Computed values

crystal	symmetry	functional	remark	theoretical bandgap energy [eV]	experiment
ordered Ba1.5Sr0.5CaWO6	P1	DD-r2SCANH with spin-orbit coupling	-	5.37	-
Mg4VO5	C2/m	r2SCAN+rVV10	-	2.22	-
Be2SeS	P-4m2	HSE06 hybrid DFT	-	3.41	-
tetragonal Cu2HgI4	-	HSE06 hybrid DFT	-	1.80	Cu2HgI4 (I-42m): band gap = 1.96 eV (film, optical measurement)
AgMgGaSe3	Cm	HSE06 hybrid DFT	-	1.30	-
Er4GeTe3	Pm-3m	r2SCAN+rVV10	4f levels left out	0.00	-
Sm3OSF5	Pm	HSE06 hybrid DFT	4f levels left out	4.70	-
Ba3ScSb3	P2_1/c	HSE06 with spin-orbit coupling	-	1.55	-
HfTaFe4	P-3m1	r2SCAN meta-GGA	-	0.00	-
CsSbI4	C2/c	G0W0 with spin-orbit coupling	-	3.17	-
GaTeBr	Pnnm	HSE06 hybrid DFT	-	2.92	-
CsNiAsO4	R-3	HSE06 hybrid DFT	-	4.78	-